{"compound": "Na2O3Si", "space_group": "Cmc21", "method": "HSE06", "unit-cell parameter a [Å]": 10.543, "lattice constant b [Å]": 6.096, "length of lattice vector c [Å]": 4.821, "experiment": "a = 10.43, b = 6.02, c = 4.81 Å (diffraction, on the paper's own axes)"}